PBE+U gives VK₂F₆ (Cmcm) a volume of 15.5 Å³/atom.

MACE-MPA-0+D3(BJ) (machine-learned potential) gives Y₄AsO₄Cl (P2/m) (under uniaxial strain of +1% in the [010] direction) a volume of 17.2 Å³/atom.

DFT-PBEsol gives Mo2RuCu (P4mm) a volume of 14.0 Å³/atom.

DFT-PBEsol gives sodium (Na) (Im3̄m) a volume of 36.3 Å³/atom. Measurements on it find a volume of 37.98 Å³/atom (78 K, diffraction).

DFT-PBEsol gives AlGa₂InSb₄ (R3m) a volume of 30.3 Å³/atom.

DFT-PBEsol predicts that ZnCdSi₂O₆ (R3) has a volume of 9.8 Å³/atom.

DFT-PBE predicts that Pb₃Si₅ (Pmm2) ((001) plane strained biaxially by +2%) has a volume of 27.9 Å³/atom.

DFT (LDA) predicts that ZnCdSSe (P3m1) (under uniaxial strain of +2.4% in the [0001] direction) has a volume of 23.1 Å³/atom.

DFT-r2SCAN gives CaSrAsBr (P4/mmm) a volume of 29.6 Å³/atom.

PBE+D4 gives Li₂KF₃ (Immm) (at a pressure of 4.5 GPa) a volume of 11.6 Å³/atom.

DFT-PBE predicts that Hf₄C₃N (R3̄m) has a volume of 12.5 Å³/atom.

DFT-PBEsol gives Na3LiS4 (P-6m2) (-1% uniaxial strain along [0001]) a volume of 20.4 Å³/atom.

r2SCAN+D3(BJ) predicts that Ca₃Ag₃PBi₂ (P6̄) has a volume of 23.5 Å³/atom.

PET-OMAD-S (machine-learned potential) gives HgSiNAs (P3m1) a volume of 18.4 Å³/atom.

r2SCAN+rVV10 gives PtSnS₄ (P3̄m1) a volume of 21.0 Å³/atom.

MACE-MPA-0 (machine-learned potential) gives Nb₂TaC₃ (P3̄m1) ((0001) plane strained biaxially by +1.6%) a volume of 11.6 Å³/atom.

PET-MAD-S 1.6 (machine-learned potential) predicts that Ge₅Si₉ (R3m) (under uniaxial strain of +1.5% in the [0001] direction) has a volume of 21.2 Å³/atom.

DFT-PBEsol gives BiRbO₂ (R3̄m) a volume of 18.3 Å³/atom.

DFT-PBEsol gives PbHfO2S (P4/mmm) a volume of 17.2 Å³/atom.

DFT-r2SCAN gives rock-salt cadmium telluride (Fm3̄m) a volume of 28.2 Å³/atom. Measurements on CdTe (F-43m) find a volume of 34.01 Å³/atom (diffraction).

Stillinger-Weber (force field) gives Cd4S3Se (P3m1) a volume of 25.5 Å³/atom.

MACE-MPA-0 (machine-learned potential) gives In₂Al₂P₃Bi (Pm) a volume of 25.9 Å³/atom.

PET-MAD-S 1.6 (machine-learned potential) predicts that CaZnSeTe (R3m) (at 1.5 GPa) has a volume of 24.5 Å³/atom.

DFT-PBE predicts that Mg₃SSeTe (P3m1) (at a pressure of 1 GPa) has a volume of 27.2 Å³/atom.